Calculated properties

[r2SCAN+U] Mn7 O8 (C2/m, No. 12): density = 5.12 g/cm³, states at Fermi level = 0.286 per eV per atom
[r2SCAN+rVV10] F8 Hf1 Sn1 (C2/c, No. 15): volume = 12.8 Å³/atom
[r2SCAN+U] koechlinite (Bi₂MoO₆): volume = 13.9 Å³/atom; vs lab value: volume = 13.59 Å³/atom (diffraction)
[an independent-particle absorption spectrum (r2SCAN+rVV10, shifted to G0W0's gap)] ordered Cs₀.₆₂₅Na₀.₃₇₅Br (Pmmm, No. 47), gap: G0W0, wavelength: 589, thickness: 500: calculated height of the onset of absorption above the band gap = 0.12 eV, refractive index at 589 nm = 1.61, birefringence at 589 nm = 0.002
[PBE] YRu2Si2 (I4/mmm): volume = 16.8 Å³/atom
[PBEsol] Ac6 Co1 Pd2 (P6̄2m, No. 189): density = 10.09 g/cm³, states at Fermi level = 0.96 per eV per atom
[r²SCAN] ZrIrP (Pnma): volume = 15.4 Å³/atom
[r²SCAN] WCrP2 (P63/mmc): formation energy = -0.51 eV/atom
[r2SCAN+rVV10] Cu1 Te3 Ti1 Tl1 (P2₁/m, No. 11): density = 7.16 g/cm³, energy above competing phases = -12 meV/atom, cohesive energy = 3.70 eV/atom
[r²SCAN] D019 MoCo₃: bulk modulus = 231 GPa
[r2SCAN+rVV10] Au1 Pt1 Se3 (P2/m, No. 10) (remark: the crystal is unstable): energy given off on taking up O2 = 2.25 eV per molecule
[r²SCAN] F4 K1 Mo1 (P4/mbm, No. 127): formation energy = -2.73 eV/atom
[r²SCAN] O5 Pa1 Ta1 (Pmma, No. 51): net magnetic moment = 0.00 μB/atom
[HSE06] Cs1 F6 Pa1 (R3̄, No. 148): calculated band gap = 6.73 eV
[r2SCAN+rVV10] Cl1 P8 (C2/m, No. 12): formation energy = -0.10 eV/atom
[r2SCAN+U+rVV10 fit to orders, mean field] Cl3 Ni1 Tl1 (Pm3̄m, No. 221): mean-field Néel temperature by the fit to orders = 525 K
[r2SCAN+U] VMo3O6 (R3): formation energy = -2.06 eV/atom
[PBE] H4 Na2 Pd1 (I4/mmm, No. 139): density = 2.76 g/cm³, energy above competing phases = -41 meV/atom, cohesive energy = 2.39 eV/atom
[PBE] B2 Ru4 Sn1 W3 (P4/mbm, No. 127): density = 13.43 g/cm³, cohesive energy = 6.87 eV/atom, states at Fermi level = 0.49 per eV per atom
[r²SCAN] Rb3TaTe5 (P63/m): volume = 37.7 Å³/atom
[r²SCAN] Ag1 O5 V2 (C2/m, No. 12): volume = 11.8 Å³/atom
[r2SCAN+U] 3R-silver chromite: shear modulus = 50 GPa, Young's modulus = 136 GPa
[r²SCAN] Mo1 P1 Zr1 (Pnma, No. 62): calculated band gap = 0.00 eV
[r2SCAN+U] Be1 Co1 O4 Si1 (I2₁2₁2₁, No. 24): density = 3.98 g/cm³, energy above competing phases = 73 meV/atom
[r2SCAN+rVV10] cesium auride (Pm3̄m, No. 221): bulk modulus = 17 GPa
[r2SCAN+U] F2 Fe1 K2 O4 S1 (P1̄, No. 2): calculated band gap = 3.04 eV
[r2SCAN+rVV10] lead sulfide (R3, No. 146): volume = 29.3 Å³/atom; vs lab value: PbS (Fm-3m): volume = 26.06 Å³/atom (250 K, diffraction)
[r²SCAN] Cs2KCu3F12 (C2/m): largest atomic moment = 1.16 μB, magnetisation = 0.00 T, lead of parallel spins over the best other order = -109 meV per magnetic atom
[r2SCANh] Al2 O7 Sr1 Y2 (I4/mmm, No. 139): calculated least direct gap = 5.73 eV, density = 5.42 g/cm³, energy above competing phases = -1 meV/atom
[r²SCAN] erbium chloride (R3̄c, No. 167) (remark: 4f levels left out): calculated band gap = 5.30 eV
[r²SCAN] F6 K1 Lu1 Rb2 (Fm3̄m, No. 225): density = 4.18 g/cm³, energy above competing phases = 26 meV/atom, cohesive energy = 4.71 eV/atom
[PBE] sodium cyanate (Ima2, No. 46): formation energy = -0.90 eV/atom